First-principles data

When TiZr2Al (R-3m) (-0.8% uniaxial strain along [11-20]) is calculated with DFT (PBE), the volume is 19.9 Å^3/atom.

When NiPtFe₂ (Cmmm) (under uniaxial strain of -2% in the [001] direction) is calculated with EAM (force field), the volume is 11.7 Å^3/atom.

When Li₅Sb (R32) (under biaxial strain of +0.8% in the (0001) plane) is calculated with PET-MAD-S 1.6 (machine-learned potential), the volume is 18.5 Å^3/atom.

When lead monosulfide (F-43m) is calculated with DFT (PBEsol), the volume is 34.9 Å^3/atom. In experiments on PbS (Fm-3m), the volume is 26.15 Å³/atom (diffraction).

We ran MACE-MPA-0 (machine-learned potential) on Zn₂Fe₆BN (P4/mmm) and found that its volume is 11.1 Å^3/atom.

We ran vdW-DF-cx on wurtzite boron nitride (under biaxial strain of +1.6% in the (11-20) plane) and found that its volume is 6.1 Å^3/atom. In experiments on unstrained BN (F-43m), the volume is 5.91 Å³/atom (diffraction).

We ran PBE+D3(BJ) on 1T-NiTe2 (P-3m1) (-2% biaxial strain in the (0001) plane) and found that its volume is 21.4 Å^3/atom. When unstrained NiTe2 (P-3m1) is measured, the volume is 22.94 Å³/atom (diffraction).

We ran AM05 on NiPtGeSi (P2₁/m) (under uniaxial strain of +3% in the [010] direction) and found that its volume is 14.2 Å^3/atom.

When ZnCa₂Ge₃H₂ (Pm) (under biaxial strain of +1.6% in the (100) plane) is calculated with PET-OMat-S (machine-learned potential), the volume is 18.1 Å^3/atom.

We ran DFT (LDA) on ZnHgSeTe (Pmm2) and found that its volume is 27.1 Å^3/atom.

We ran GFN1-xTB (tight binding) on Bi₃SbSe₃Te₃ (R3m) and found that its volume is 27.8 Å^3/atom.

When LiMn2N2F2 (Cm) (+0.5% biaxial strain in the (001) plane) is calculated with DFT (PBE) (remark: not the ground state), the volume is 11.7 Å^3/atom.

When VNbC (P3m1) is calculated with DFT (r2SCAN), the volume is 12.5 Å^3/atom.

We ran DFT (PBE) on MgCu2SnSe4 (C2/m) and found that its volume is 21.1 Å^3/atom.

We ran TPSS on SnRuAs2 (R3m) (at 0.5 GPa) and found that its volume is 24.2 Å^3/atom.

We ran DFT (PBEsol) on Ti2IrNiSi2 (Pmn21) and found that its volume is 13.6 Å^3/atom.

When yttrium monoaluminate (R-3c) (under biaxial strain of +0.5% in the (0001) plane) is calculated with PW91, the volume is 10.4 Å^3/atom. In the lab, unstrained YAlO3 (P63/mmc) shows a volume of 12.34 Å³/atom (diffraction).

We ran DFT (PBEsol) on YHfC4 (Pmmm) (+0.5% biaxial strain in the (001) plane) and found that its volume is 10.2 Å^3/atom.

We ran DFT (LDA) on SnPb₂S₂Se (Imm2) (under uniaxial strain of -1% in the [100] direction) and found that its volume is 24.8 Å^3/atom.

We ran DFT (PBEsol) on MnFeAs (P4/nmm) (+1.5% biaxial strain in the (001) plane) and found that its volume is 13.1 Å^3/atom. When unstrained MnFeAs (P4/nmm) is measured, the volume is 14.00 Å³/atom (diffraction).

When ZnMgAsCl (P3m1) (pressure: 3 GPa) is calculated with DFT (PBEsol), the volume is 21.9 Å^3/atom.

When AlInSc₂N₄ (P3m1) is calculated with PET-OMat-S (machine-learned potential), the volume is 13.9 Å^3/atom.

When Zr₂BiLiSe₆ (Pmm2) is calculated with DFT (LDA), the volume is 28.2 Å^3/atom.

We ran DFT (PBEsol) on VGaCs₄As₄ (I222) (under biaxial strain of -2.4% in the (010) plane) and found that its volume is 34.0 Å^3/atom.